According to MACE-MPA-0 (machine-learned potential), the (0 0 1) facet of pseudobrookite Sc2TiO5 (10.0 Å slab) has a surface energy of 0.96 J/m2.

At the HSE06 hybrid DFT level, rhombohedral Fe4CoAl2 (R-3m, rhombohedral) shows a density of states within about 0.2 eV of the Fermi level of 0.449 states/eV per atom, a spin polarisation near the Fermi level of -44.06 % and a largest spin moment on one atom of 2.934 μB.

At the r²SCAN+D3(BJ) level, a sheet of monoclinic ordered WS1.4Se0.6 (Cm, monoclinic) (2-layer slab) shows a calculated smallest direct gap of 1.790 eV. In experiments on WS1.4Se0.6 (alloy, P63/mmc), the optical gap is 1.81 eV (1 layer, micro-photoluminescence peak).

According to TASK, a sheet of SiP has an ionization energy of 6.04 eV.

According to r²SCAN+D3(BJ)-ATM, a neutral Na interstitial in trigonal disodium hexafluorotitanate (P-31m, trigonal) (27 atoms per supercell) has a net spin moment of the cell of 1 μB and a largest spin moment on one atom of 0.268 μB.

According to DFT (PBEsol), monoclinic Al2V2O7 (C2/c, monoclinic) (remark: without LO-TO splitting) has a highest zone-center phonon frequency of 906 cm-1.

At the PET-MAD-S 1.6 (machine-learned potential) level, tetragonal Cs2CaI2Cl2 (I4/mmm, tetragonal) shows a volume of 46.5 Å³/atom.

At the EAM (force field) level, monoclinic FeCo4Ni3 (Pm, monoclinic) shows a volume of 11.1 Å³/atom.

At the DFT (PBEsol) level, cubic YCu6O8Cl (Fm-3m, cubic) shows a density of states within about 0.4 eV of the Fermi level of 0.479 states/eV per atom.

According to HSE06 hybrid DFT, a neutral Ti vacancy defect (13-fold site) in hexagonal Ti6VSb2 (P-62m, hexagonal) (27-atom cell, μ_i = μ_i(pure element)) (remark: doubtful: it includes the strain energy of another functional's geometry) has a formation energy of 2.17 eV.

At the r²SCAN+D3(BJ)-ATM level, an Au substitutional on Cu (site 5 of 5) in monoclinic AgCu7 (P2/m, monoclinic) (1 in every 28 substituted) shows a density of states within about 0.4 eV of the Fermi level of 0.279 states/eV per atom.

At the HSE06 hybrid DFT level, Ta4NbC5 (I4/m) shows a density of states within about 0.2 eV of the Fermi level of 0.268 states/eV per atom.

At the DFT (PBEsol) level, monoclinic TiNb2SiGe5 (C2, monoclinic) shows a formation energy of -0.51 eV/atom.

According to HSE06 hybrid DFT, the (110) surface of Au2Al (Fm-3m) (4.2 Å film) has a calculated band gap of 0.00 eV. Experimentally, bulk Au2Al (phase not stated) has a band gap of 0 eV (metallic, no gap).

At the HSE06 hybrid DFT level, the (1 0 0) facet of monoclinic Au8Zn2Sn (C2/m, monoclinic) (14.1 Å slab) shows a density of states within about 0.2 eV of the Fermi level of 0.235 states/eV per atom.

According to HSEsol, a neutral Ru interstitial in LaRuSn (C2/m) (36-atom cell) has a density of states within about 0.4 eV of the Fermi level of 0.415 states/eV per atom.

According to DFT-LDA, the (1 0 0) facet of tetragonal Sc5Al3 (I4/mmm, tetragonal) (6.5 Å slab) (remark: doubtful: it includes the strain energy of another functional's geometry) has a surface energy of 1.46 J/m2.

At the DFT (PBEsol) level, tetragonal HfFeAuSi2 (I-4m2, tetragonal) shows a volume of 14.9 Å³/atom.

According to DFT (PBEsol), HfZr4Zn3 (P4/mmm) has a density of states within about 0.4 eV of the Fermi level of 0.823 states/eV per atom.

According to HSE06+D3, a sheet of Sb6Se2Te7 (Cm) (1 layer) (remark: doubtful) has an electron affinity of 4.14 eV.

At the r2SCAN meta-GGA level, the (1 0 0) facet of Rh2O3(II)-type gallia (14.7 Å slab) shows an electron affinity of 3.85 eV. As measured, Ga2O3 (C2/m) has an electron affinity of 4 eV (single crystal, (100) face, photoemission spectroscopy).

At the r2SCAN meta-GGA level, tetragonal Y3Fe4Si4 (I-42m, tetragonal) shows a lattice constant a of 7.077 Å and a lattice constant c of 7.076 Å.

According to HSE06 hybrid DFT, a neutral Pt vacancy defect (4-fold site) in tetragonal Ba2IrPt3Ge4 (P-4m2, tetragonal) (30-atom cell, μ_i = μ_i(pure element)) (remark: doubtful: it includes the strain energy of another functional's geometry) has a formation energy of 1.46 eV.

At the DFT (PBEsol) level, tetragonal Rb2FeH4 (I4/mmm, tetragonal) shows a density of states within about 0.4 eV of the Fermi level of 0.761 states/eV per atom, a spin polarisation near the Fermi level of -97.05 % and a largest spin moment on one atom of 1.936 μB.

At the DFT (PBEsol) level, Al substituting for In (site 1 of 2) in Au4In3Sb (I4/mmm) (1 in 12) (remark: doubtful) shows a density of states within about 0.4 eV of the Fermi level of 0.339 states/eV per atom.

According to r2SCAN meta-GGA, the (11-20) facet of trigonal InAlBP3 (P3m1, trigonal) (9.3 Å slab) has an electron affinity of 4.40 eV.

At the vdW-DF3-opt2 level, tetragonal YSc2Pd3 (P4/mmm, tetragonal) shows a calculated band gap of 0.00 eV.

According to mBEEF, a Hf substitutional on Nb (site 4 of 4) in orthorhombic Ta3Nb4N7 (Amm2, orthorhombic) (Hf doping level: 25%) has a density of states within about 0.4 eV of the Fermi level of 0.237 states/eV per atom.

According to HSE06 hybrid DFT, the (1 0 0) facet of tetragonal Cs2CuAuI6 (I4/mmm, tetragonal) (8.1 Å slab) has a mean distance to the nearest neighbour of 2.863 Å, a distance between the film's outermost nuclei of 7.681 Å and a shortest distance between two atoms of 2.433 Å.

At the PET-OMat-S (machine-learned potential) level, a Br substitutional on Se (site 4 of 4) in trigonal Zr3S2Se4 (P3m1, trigonal) (1 in every 16 substituted) (remark: doubtful: it includes the strain energy of another functional's geometry) shows a substitution energy of -0.34 eV.

According to r2SCAN meta-GGA, a neutral Ta-on-Mn antisite in TaMnIr2 (P4/mmm) (32-atom cell) (remark: doubtful: it relaxed to a cell whose proportions differ from the given one's by over 8%) has a density of states within about 0.4 eV of the Fermi level of 0.570 states/eV per atom, a spin polarisation near the Fermi level of -27.62 %, a net spin moment of the cell of 23.05 μB and a largest spin moment on one atom of 3.667 μB.

According to r²SCAN+SOC, the neutral He interstitial in rhombohedral IrPt3Sb8 (R-3, rhombohedral) (24-atom cell, μ_i = μ_i(pure element)) (remark: doubtful: it includes the strain energy of another functional's geometry) has a formation energy of 2.07 eV.